First-principles data

Ba₂Cu₃AgO₄ [C2/m, #12]
functional: PET-OMat-S (machine-learned potential)
remark: without LO-TO splitting
top zone-centre optical mode: 598 cm-1

scheelite-type lutetium vanadate [I4₁/a, #88], under 10 GPa pressure
functional: PBEsol
remark: without LO-TO splitting
top zone-centre optical mode: 857 cm-1
lab value: LuVO4 (I41/a) at ambient pressure: highest zone-centre phonon 830 cm⁻¹ (Raman)

NaAg4Cl5 [I4/mmm], +1.5% uniaxial strain along [001], other dimensions held
functional: r2SCAN
remark: without LO-TO splitting
top zone-centre optical mode: 191 cm-1

Ga₂AlP₂As [P3̄m1, #164], under 6 GPa pressure
functional: HSE06
remark: without LO-TO splitting
top zone-centre optical mode: 322 cm-1

MgO [Fm-3m], +1.5% shear strain between [001] and [110]
functional: PBEsol
remark: without LO-TO splitting
top zone-centre optical mode: 388 cm-1
lab value: unstrained MgO (rocksalt, Fm-3m): highest zone-centre phonon 396 cm⁻¹ (single crystal, 300 K, infrared spectroscopic ellipsometry)

PdNi₈ [I4/mmm, #139]
functional: EAM (force field)
remark: without LO-TO splitting
top zone-centre optical mode: 278 cm-1

In2AlGaS4 [P1], on the lattice of In2AlGaSe4
functional: PBEsol
remark: without LO-TO splitting
top zone-centre optical mode: 403 cm-1

Ga₅AlP₄As₂ [P3m1, #156], uniaxial strain ε = -2% along [112̄0]
functional: r2SCAN
remark: without LO-TO splitting
top zone-centre optical mode: 465 cm-1

MgPtCuTl [F4̄3m, #216]
functional: HSE06
remark: without LO-TO splitting
top zone-centre optical mode: 232 cm-1

Ga₂Al₂As₃Sb [Cmm2, #35]
functional: LDA
remark: without LO-TO splitting
top zone-centre optical mode: 362 cm-1

CaSnO3 [R-3], -2% biaxial strain in the (0001) plane
functional: r2SCAN
remark: without LO-TO splitting
top zone-centre optical mode: 644 cm-1

NiAs-type magnesium telluride [P6₃/mmc, #194], +3% (112̄0) biaxial strain
functional: r2SCAN
remark: without LO-TO splitting
top zone-centre optical mode: 293 cm-1

Sc2BiO2 [I4/mmm]
functional: r2SCAN
remark: without LO-TO splitting
top zone-centre optical mode: 591 cm-1

La₂CoNiO₆ [R3̄, #148], +3.6% [112̄0]/[11̄00] shear strain
functional: PBEsol
remark: doubtful; without LO-TO splitting
top zone-centre optical mode: 575 cm-1

scheelite-type ScVO4 [I41/a], -1.5% biaxial strain in the (001) plane
functional: r2SCAN+D3(BJ)
remark: without LO-TO splitting
top zone-centre optical mode: 861 cm-1
lab value: unstrained ScVO4 (I41/a): highest zone-centre phonon 826.1 cm⁻¹ (powder, Raman)

Ag2PtCuAl2 [C2]
functional: PET-OMat-S (machine-learned potential)
remark: without LO-TO splitting
top zone-centre optical mode: 434 cm-1

Zn₇S₃Te₄ [Imm2, #44], +1.5% [001]/[100] shear strain
functional: PBEsol
remark: without LO-TO splitting
top zone-centre optical mode: 322 cm-1

RbLiZnF₆ [P312, #149], +1.5% strain along the [0001] axis, no transverse cell relaxation
functional: r2SCAN
remark: without LO-TO splitting
top zone-centre optical mode: 485 cm-1

roquesite (copper indium disulfide)
functional: SOGGA
remark: without LO-TO splitting
top zone-centre optical mode: 324 cm-1
lab value: highest zone-centre phonon 328 cm⁻¹ (infrared spectroscopy)

B₄PAs₂Sb [R3m, #160], +1% (112̄0) biaxial strain
functional: r2SCAN
remark: without LO-TO splitting
top zone-centre optical mode: 762 cm-1

TaAgCu4 [F-43m]
functional: PBEsol
remark: without LO-TO splitting
top zone-centre optical mode: 373 cm-1

HgZnSe₂ [Pmc2₁, #26]
functional: PET-OMat-S (machine-learned potential)
remark: without LO-TO splitting
top zone-centre optical mode: 201 cm-1

strontium orthogermanate (Sr₂GeO₄) [P2₁/c, #14]
functional: r2SCAN
remark: without LO-TO splitting
top zone-centre optical mode: 800 cm-1

Nb₂Ru₃Co [R3̄m, #166]
functional: HSE06
remark: without LO-TO splitting
top zone-centre optical mode: 305 cm-1